DFT (PBEsol) run on ordered MnPS1.5Te1.5, ultrathin sheet, strained +2% along both in-plane axes finished: ⟨dNN⟩ = 2.321 Å, thickness d from the bottommost to the topmost atom = 3.202 Å, minimum distance from Mn to its nearest neighbors = 2.539 Å, distance from manganese to the furthest atom in its first coordination sphere = 2.805 Å
PBE+D3(BJ) run on triclinic ordered Sb2Se0.5Te2.5 (P1), +0.5% isotropic strain within the (010) plane (remark: doubtful: it relaxed to a cell whose proportions differ from the given one's by over 8%) finished: E(ε) − E(0) = 0.313 meV atom⁻¹, average of the two in-plane principal stresses (tension taken as positive) = 0.320 GPa
rVV10 run on hexagonal Tc2N (P63/mmc) finished: calculated band-gap energy = 0.00 eV
r2SCAN+rVV10 run on orthorhombic SrZrO3 (Pnma) finished: calculated band-gap energy = 4.31 eV
GFN1-xTB (tight binding) run on zinc-blende InN, under uniaxial strain of +1.5% in the [110] direction finished: cell volume per atom = 17.5 Å³ per atom [experiment: unstrained InN (P63mc): volume 15.39 Å³/atom (diffraction)]
DFT (PBE) run on Ca2BiTaO6 (P4/mmm), on the lattice of Sr2BiTaO6 finished: ⟨dNN⟩ = 2.241 Å, average nearest-neighbor distance at the 12-coordinate Ca site = 3.031 Å
DFT (PBE) run on cubic Sb (Pm-3m) (remark: doubtful) finished: electronic density of states near the Fermi level (within about 0.2 eV) = 0.517 states/eV per atom
DFT (PBEsol) run on trigonal ordered Mg0.5Zn0.5Se (P3m1), -0.8% isotropic strain within the (0001) plane finished: cell volume per atom = 24.0 Å³ per atom